crystal, space group, system, functional, remark, result, expt.
Nb2TaCN2, P-6m2, +4.5% equibiaxial strain in (0001), DFT (PBEsol), -, volume 12 Å3/atom, -
NiAs-type PdSb, -, +1.5% equibiaxial strain in (10-10), DFT (PBE), -, DOS within ~0.2 eV of E_F 0.466 states/eV per atom; strain energy 3.052 meV atom⁻¹; avg. in-plane stress (+ = tension) 1.565 GPa, -
TiSSe, -, "nanosheet, uniaxial strain ε_yy = +2.4%, y in-plane and ⊥ shortest lattice vector", DFT (PBEsol), -, strain energy 3.994 meV atom⁻¹; 2D uniaxial stress σ (positive in tension) 1.624 N/m, -
In2SrP2, P63/mmc, -3% [0001] uniaxial strain, DFT (PBEsol), -, volume 25 Å3/atom, "unstrained In2SrP2 (P63/mmc): volume 25.86 Å³/atom (90 K, diffraction)"
half-Heusler CuMnSb, -, -, DFT (PBEsol), not the ground state, net magnetization 1.4 μ_B/atom, -
NbVK2O6, Pm, -, DFT (PBE), doubtful, conduction-band effective mass 0.61 m0, -
ZnLiP, F-43m, +2% equibiaxial strain in (001), DFT (PBE), -, volume 16 Å3/atom, unstrained ZnLiP (F-43m): volume 16.08 Å³/atom (diffraction)
beta-V2N, P-31m, +0.5% uniaxial strain along [11-20], GFN1-xTB (tight binding), -, volume 10 Å3/atom, -
FeGaAg2Te4, I-4, -, BLYP, -, calculated bandgap energy 0.0 eV, -
NbW2MoS8, P3m1, +0.8% biaxial strain in the (0001) plane, PBE+D3(BJ), doubtful, DOS within ~0.4 eV of E_F 0.188 states/eV per atom, -
Al2InScN4, Pm, +1% equibiaxial strain in (100), DFT (PBEsol), -, calculated minimum direct energy gap 2.178 eV, -
Al2In2AsSb3, Pmm2, -, HSE06 hybrid DFT, -, calculated minimum direct energy gap 0.985 eV, -